Computed values

With GGA-PBE, we obtain for Sr2RuSnO6 (P4/mmm, #123) (pressurized to 8 GPa) (remark: not the ground state; doubtful) a spin polarization near the Fermi level of -4.30 % and a largest atomic spin magnetic moment of 1.180 Bohr magnetons. With GGA-PBE, we obtain for Mn2Co2N (Cmmm, #65) (under uniaxial strain of +1.5% in the [100] direction, other dimensions fixed) (remark: doubtful) a spin polarization near the Fermi level of 21.31 %. Calculations on magnetite (Fe3O4) (Fd-3m) (-1.2% biaxial strain in the (001) plane) with GGA-PBE (remark: not the ground state) yield a spin polarization near the Fermi level of -29.18 %, a largest atomic spin magnetic moment of 3.842 Bohr magnetons and an average in-plane stress (tensile positive) of -1.319 GPa. In experiments on unstrained Fe3O4 (Fd-3m), the ordered moment is 3.6 μB (single crystal, for Fe, 298 K, B (octahedral) site, possibly 1.2% Ti, room temperature uncertain). With GGA-PBE, we obtain for Mn3CoN (R3m, #160) a spin polarization near the Fermi level of 22.95 % and a largest atomic spin magnetic moment of 1.386 Bohr magnetons. With r²SCAN, we obtain for Sr2TiRuO6 (I4/m) a spin polarization near the Fermi level of -100 % and a largest atomic spin magnetic moment of 1.439 Bohr magnetons. Calculations on CrCoBr4 (Cmmm, #65) (pressurized to 4 GPa) with GGA-PBEsol yield a spin polarization near the Fermi level of 99.86 % and a largest atomic spin magnetic moment of 2.938 Bohr magnetons. With GGA-PBEsol, we obtain for TiCo (Pm-3m, #221) (remark: doubtful) a spin polarization near the Fermi level of 16.33 %, a G_VRH of 52.62 GPa, an isotropic Young's modulus in the Voigt–Reuss–Hill (VRH) scheme of 143.6 GPa, a ν_VRH of 0.364, a longitudinal wave velocity of the polycrystalline aggregate of 5.936 km s⁻¹ and a transverse elastic wave velocity in the polycrystal of 2.741 km s⁻¹. Experimentally, it has a shear modulus of 54 GPa and a Young's modulus of 143 GPa.